Computed values

We ran PET-MAD-S 1.6 (machine-learned potential) on 9R-barium ruthenate ([0001] axis strained uniaxially by +1.6%) and found that its strain energy per atom is 1.895 meV per atom and its axial stress under uniaxial loading (tensile positive) is 2.720 GPa.
When cubic H6 Mg2 Ru1 (space group Fm3̄m) is calculated with WC, the CBM effective mass is 0.71 m_0.
In the lab, unstrained ZnGeN2 (Pna21) shows a band gap of 3.2 eV. We ran HSE06 on chalcopyrite zinc germanium nitride (ε_biax = +1% in the (001) plane, all other strains zero) and found that its calculated energy gap is 2.86 eV.
When tetragonal Pd1 Pt6 Ti1 (space group P4/mmm) is calculated with r2SCAN (remark: without LO-TO splitting), the top zone-centre optical mode is 197 1/cm.
We ran PET-OMAD-S (machine-learned potential) on trigonal Ag2 Al1 La3 (space group P3̄m1) and found that its elastic stiffness constant C11 is 63.49 GPa, its elastic stiffness constant C12 is 58.56 GPa, its elastic stiffness constant C13 is 36.76 GPa, its elastic stiffness constant C33 is 83.19 GPa and its elastic stiffness constant C44 is 3.43 GPa.
We ran r2SCAN on rhombohedral Cd1 Ga4 P4 S1 (space group R3m) and found that its harmonic mean of the directional hole effective masses is 0.264 m_0.
Measurements on unstrained BeGeN2 (Pmc21) find a band gap of 4.9 eV (powder, diffuse reflectance). When BeGeN2 (space group I-42d) (+2.4% biaxial strain in the (001) plane, other dimensions held) is calculated with HSE03, the calculated E_g^dir is 4.154 eV.
We ran HSE06 on cubic Ba2 Ge1 O6 Ti1 (space group Fm3̄m) (same cell size and shape as Sr₂TiGeO₆) and found that its calculated energy gap is 4.65 eV.